Computed values

Al<sub>2</sub>S<sub>3</sub> [R-3c], at 300 K by DFT-r2SCAN -> lattice thermal conductivity within one 100 nm grain (a) 6.9 W/(m K), lattice thermal conductivity within one 100 nm grain (b) 6.9 W/(m K), lattice thermal conductivity within one 100 nm grain (c) 8.8 W/(m K)
Ba<sub>2</sub>Zn [I4/mmm] by DFT-r2SCAN -> plasma energy 3.5 eV, root mean square Fermi speed 0.43 ×10⁶ m/s, states of both spins at Fermi level 1.13 per eV per atom, electron phonon coupling lambda 0.49, transport electron phonon coupling 0.50, phonon energy below which half of the transport coupling lies 8.1 meV
SrCaMo<sub>2</sub>O<sub>8</sub> [I-4m2] by DFT-r2SCAN (remark: without LO-TO splitting) -> highest zone-center phonon frequency 951 cm⁻¹ [lab value: SrCaMo2O8 (alloy, I41/a): highest zone-centre phonon 880 cm⁻¹ (Raman)]
TiPt<sub>5</sub>Ga [P4/mmm] by DFT-r2SCAN -> phonon energy below which half of the resistivity at 77 K lies 11 meV